{"formula": "Sc2AgGeN4", "sg": "P-6m2, no. 187", "xc": "DFT-PBEsol", "remark": "doubtful", "density of states within about 0.2 eV of the Fermi level [states/eV per atom]": 0.202}
{"formula": "Sc2InGaN4", "sg": "P3m1", "xc": "DFT-PBE", "calculated smallest direct gap [eV]": 1.319}
{"formula": "alpha-calcium fluoride", "xc": "BLYP", "bulk modulus [GPa]": 73, "measured": "bulk modulus 86 GPa (from single-crystal elastic constants)"}
{"formula": "Co4SiGe3", "sg": "R3", "xc": "MACE-MPA-0 (machine-learned potential)", "lowest optical phonon at the zone centre (negative if imaginary) [cm⁻¹]": 139.3}
{"formula": "Pd2Ni2GeSi3", "sg": "Pm, no. 6", "xc": "SevenNet-l3i5 (machine-learned potential)", "bulk modulus [GPa]": 150}
{"formula": "ordered K0.5Li0.5Te", "sg": "P63/mmc, no. 194", "xc": "DFT-PBE", "remark": "doubtful: the gap is so narrow that the bands may be crossed or inverted", "calculated band gap [eV]": 0.06}
{"formula": "In2BiF", "sg": "P4/nmm, no. 129", "xc": "DFT-PBEsol", "volume [Å³/atom]": 24.8}
{"formula": "Rb2AgPO4", "sg": "P21/m, no. 11", "case": "pressure: 6 GPa", "xc": "DFT-PBEsol", "lattice constant a [Å]": 5.555, "lattice constant b [Å]": 5.530, "lattice constant c [Å]": 7.700, "density [g/cm³]": 5.251, "mean distance to the nearest neighbour [Å]": 1.921, "shortest distance from P to its first shell of neighbours [Å]": 1.540}
{"formula": "Ce2ZrO6", "sg": "P-3m1, no. 164", "case": "under biaxial strain of +1.6% in the (0001) plane, other dimensions fixed", "xc": "revPBE", "calculated smallest direct gap [eV]": 1.700}
{"formula": "MgZnSn2O6", "sg": "R3", "xc": "DFT-PBE", "mean electron mass [m_e]": 0.23}
{"formula": "Ag2PdBr4", "sg": "P4/mmm, no. 123", "case": "keeping the K2PdBr4 lattice", "xc": "DFT-r2SCAN", "hole mass (harmonic mean over directions) [m_e]": 1.987}
{"formula": "Sn3PtSe8", "sg": "C2/m", "case": "+0.5% biaxial strain in the (001) plane", "xc": "rev-vdW-DF2", "volume [Å³/atom]": 25.2}
{"formula": "Sr2ZrPbS6", "sg": "P-3m1, no. 164", "case": "pressure: 4.5 GPa", "xc": "DFT-r2SCAN", "density of states within about 0.2 eV of the Fermi level [states/eV per atom]": 0.140}
{"formula": "SrCo3P", "sg": "P4/nmm, no. 129", "xc": "DFT-PBE", "largest spin moment on one atom [μB]": 1.450}
{"formula": "HfZr2NbN4", "sg": "Cmmm, no. 65", "case": "under biaxial strain of +2.25% in the (001) plane, other dimensions fixed", "xc": "DFT-PBEsol", "mean distance to the nearest neighbour [Å]": 2.261, "shortest distance from Nb to its first shell of neighbours [Å]": 2.306, "longest distance from Nb to its first shell of neighbours [Å]": 2.340}
{"formula": "Li3SbTe4", "sg": "Pm-3m, no. 221", "xc": "PET-OMat-S (machine-learned potential)", "volume [Å³/atom]": 26.7}
{"formula": "Hf2ZrNbO8", "sg": "P2, no. 3", "xc": "DFT-r2SCAN", "mean distance from the Nb site to its 6 nearest neighbours [Å]": 2.046}
{"formula": "cubic LaAlO3", "sg": "Pm-3m", "xc": "GW (G₀W₀@PBEsol)", "calculated band gap [eV]": 4.79, "measured": "LaAlO3 (perovskite): band gap 5.6 eV (d-state bandgap)"}
{"formula": "La2Ru3Fe3Si4", "sg": "P2/m, no. 10", "xc": "revPBE+U", "net moment [μB/atom]": 0.34}
{"formula": "Sr2TiN2I2", "sg": "I4/mmm, no. 139", "xc": "DFT-PBEsol", "volume [Å³/atom]": 22.8}
{"formula": "PtPdNi2Ge4", "sg": "Pm, no. 6", "case": "(001)-plane biaxial strain: +2%", "xc": "DFT-r2SCAN", "lattice constant a [Å]": 5.651, "lattice constant b [Å]": 3.634, "lattice constant c [Å]": 5.910, "density [g/cm³]": 9.706, "mean distance to the nearest neighbour [Å]": 2.428, "shortest distance from Pt to its first shell of neighbours [Å]": 2.419}
{"formula": "wurtzite GaP", "sg": "P63mc", "case": "-0.5% uniaxial strain along [11-20]", "xc": "DFT-PBEsol", "volume [Å³/atom]": 20.0, "measured": "unstrained GaP (F-43m): volume 20.24 Å³/atom (diffraction)"}
{"formula": "Bi3Sb", "sg": "Cm", "xc": "DFT-PBE", "remark": "doubtful", "density of states within about 0.2 eV of the Fermi level [states/eV per atom]": 0.091}
{"formula": "CoVS2Se2", "sg": "P-6m2, no. 187", "xc": "r²SCAN+rVV10", "remark": "doubtful: it includes the strain energy of another functional's geometry", "energy of formation [eV/atom]": -0.52}